DFT results

HSE06@PBE predicts that In6S3Se2Te [Cm] has a theoretical band gap of 0.99 eV.
LDA gives calcite-type gallium orthoborate [R-3c] (+3% isotropic strain within the (0001) plane) a theoretical band gap of 3.48 eV.
RPBE predicts that HfZrSi4N6 [P3m1] has a theoretical band gap of 0.00 eV.
r2SCAN predicts that dihafnium nitride (Hf2N) [P4_2/mnm] (+3% [001] uniaxial strain) has a theoretical band gap of 0.00 eV.
HSE03 gives O9Pb3SnTi2 [P4mm] a theoretical band gap of 2.65 eV.
LDA predicts that TiPtS4 [C2/m] (remark: doubtful: the gap is so narrow that the bands may be crossed or inverted) has a theoretical band gap of 0.14 eV.
HSE06 gives hexagonal diamond elemental silicon [P6_3/mmc] a theoretical band gap of 1.29 eV. As measured, it has a band gap of 1.2 eV (4-layer polytype, optical transmission).
HSE06@PBE gives rubidium aluminate (RbAlO2) [Pna2_1] (-3% isotropic strain within the (001) plane) a theoretical band gap of 5.60 eV.
r2SCAN predicts that ZnV2O6 [C2/m] (remark: doubtful: this method may have relaxed the cell to another structure than the given one) has a theoretical band gap of 2.78 eV. When ZnV2O6 (C2) is measured, the optical gap is 2.09 eV (from a Tauc plot for an indirect gap, at an unstated temperature, by diffuse reflectance, on a powder).
PBE predicts that TiW [Cmmm] (-1.5% [010] uniaxial strain) has a theoretical band gap of 0.00 eV.
PBE predicts that Al7GaN4P4 [Pm] (at 6 GPa) has a theoretical band gap of 0.00 eV.
PBE predicts that Al2GaInP4 [P-42m] has a theoretical band gap of 1.44 eV.
PBEsol gives ditantalum pentoxide (Ta2O5) [Cmmm] (-1.2% isotropic strain within the (010) plane) a theoretical band gap of 2.20 eV. As measured, unstrained Ta2O5 (phase not stated) has a band gap of 3.9 eV.
PBE gives BaFe2O6Sn [R3] a theoretical band gap of 0.67 eV.
LAK gives rocksalt columbium carbide a theoretical band gap of 0.00 eV. Experimentally, NbC (Fm-3m) has a band gap of 0 eV (a metal, no gap).
HSE06@PBE gives Ge4Si3Sn [P-43m] ((001) biaxial strain, ε∥ = +2%, ε⊥ = 0) a theoretical band gap of 0.59 eV.
r2SCAN gives A15 Cr3Ge (+2% isotropic strain within the (001) plane) a theoretical band gap of 0.00 eV. In the lab, unstrained Cr3Ge (A15, Pm-3n) shows a band gap of 0 eV (a metal, no gap).
r2SCAN+rVV10 predicts that AsGa4P2Sb [Cm] (+0.75% [100]/[010] shear strain) has a theoretical band gap of 0.20 eV.
PBEsol predicts that NbW3 [Pm-3m] has a theoretical band gap of 0.00 eV.
PBEsol predicts that lead zirconate titanate 50/50 (Pb2ZrTiO6) [P4mm] has a theoretical band gap of 2.34 eV.
PBE predicts that BeHgZn2Te4 [I-42m] has a theoretical band gap of 1.11 eV.
PBE+D3(BJ) gives MoS8W3 [P-6m2] a theoretical band gap of 0.83 eV. In the lab, Mo0.25W0.75S2 (alloy, P63/mmc) shows an optical gap of 1.9 eV (1 layer, reflectance contrast at room temperature).
SCAN gives In2Li3 [R-3m] a theoretical band gap of 0.00 eV.
SCAN gives diindium trioxide (In2O3) [Pnma] a theoretical band gap of 0.76 eV. Measurements on In2O3 (Ia-3) find a band gap of 2.6 eV (298 K, indirect).